{"formula": "scheelite-type scandium orthovanadate", "xc": "HSE06", "computed bandgap [eV]": 3.98, "experiment": "ScVO4 (I41/amd): optical gap 3.49 eV (77 K, lowest band of the luminescence excitation spectrum)"}
{"formula": "Hf2BCl2", "sg": "P-3m1", "xc": "HSE06+D3", "computed bandgap [eV]": 0.00}
{"formula": "KLiS", "sg": "P4/nmm", "xc": "HSEsol", "computed bandgap [eV]": 4.19}
{"formula": "KBaBiCl6", "sg": "P-31c", "xc": "HSE06", "computed bandgap [eV]": 5.14}
{"formula": "CoLa", "sg": "P6_3/mmc", "xc": "r2SCAN", "computed bandgap [eV]": 0.00}
{"formula": "Ba2AsF", "sg": "R-3m", "xc": "HSE06", "computed bandgap [eV]": 1.67}
{"formula": "KLiB2O4", "sg": "P21", "xc": "HSE06", "computed bandgap [eV]": 5.61}
{"formula": "CuRbS", "sg": "P4_2/m", "xc": "HSE06", "computed bandgap [eV]": 0.00}
{"formula": "iodic anhydride", "sg": "Pc", "xc": "HSE06", "computed bandgap [eV]": 4.46}
{"formula": "Sn2IrRhTa2", "sg": "I-42d", "xc": "r2SCAN", "computed bandgap [eV]": 1.22}
{"formula": "RuFe2Ca2O8", "sg": "C2", "xc": "r2SCAN", "computed bandgap [eV]": 0.59}
{"formula": "AgKCsSb", "sg": "Ama2", "xc": "HSE06 with spin-orbit coupling", "computed bandgap [eV]": 1.79}
{"formula": "cadmium germanium nitride", "sg": "I-42d", "xc": "r2SCAN", "computed bandgap [eV]": 1.23}
{"formula": "FeCaF4", "sg": "I4/mcm", "xc": "r²SCAN+U", "computed bandgap [eV]": 3.31}
{"formula": "ErAgP2Se6", "sg": "P-31c", "xc": "GW (G0W0 from r²SCAN)", "remark": "4f levels left out", "computed bandgap [eV]": 2.77}
{"formula": "RuNbSb half-Heusler", "xc": "HSE06", "computed bandgap [eV]": 1.02}
{"formula": "Au3Ba4CsSb2", "sg": "R3m", "xc": "HSE06", "computed bandgap [eV]": 0.55}
{"formula": "SiS2", "sg": "P41212", "xc": "HSE06+D3", "computed bandgap [eV]": 3.15}
{"formula": "ZrHfI4", "sg": "P2/m", "xc": "HSE06", "computed bandgap [eV]": 0.00}
{"formula": "RuCsO3", "sg": "P6_3/mmc", "xc": "HSE06", "computed bandgap [eV]": 2.65}
{"formula": "TiFr2Si3O9", "sg": "P6_3/m", "xc": "r²SCANh", "computed bandgap [eV]": 4.50}
{"formula": "strontium hexahydroxocuprate(II)", "sg": "P2_1/c", "xc": "HSE06", "computed bandgap [eV]": 4.39}
{"formula": "BaLiP7", "sg": "P2_13", "xc": "r²SCANh", "computed bandgap [eV]": 3.03}
{"formula": "indium monobromide", "sg": "Cmcm", "xc": "r2SCAN", "computed bandgap [eV]": 1.28, "experiment": "band gap 2.13 eV (single crystal, 2 K, wavelength-modulated absorption)"}
{"formula": "Bi3Cd3La", "sg": "P6_3/mmc", "xc": "r2SCAN", "computed bandgap [eV]": 0.00}
{"formula": "AcLiTeF2", "sg": "R-3m", "xc": "HSE06", "computed bandgap [eV]": 3.55}
{"formula": "magnesium thioaluminate", "sg": "I-4", "xc": "r2SCAN", "computed bandgap [eV]": 3.84, "experiment": "MgAl2S4 (Pnma): band gap 4.14 eV (single crystal, 300 K, optical energy gap)"}
{"formula": "TlLiO2", "sg": "Pmc2_1", "xc": "r2SCAN", "computed bandgap [eV]": 0.86}
{"formula": "graphite monofluoride (CF)", "xc": "HSE06", "computed bandgap [eV]": 4.69, "experiment": "CF (fluorographene): optical gap 3.1 eV (fluorinated graphene paper, approximate, optical transmission)"}
{"formula": "AuCuLa2Se4", "sg": "P2/c", "xc": "PBEsol", "computed bandgap [eV]": 1.01}
{"formula": "CoLa2BaS5", "sg": "I4/mcm", "xc": "PBE", "computed bandgap [eV]": 0.41}
{"formula": "Na3Ni4B4O12", "sg": "R3", "xc": "r²SCAN+U", "computed bandgap [eV]": 0.14}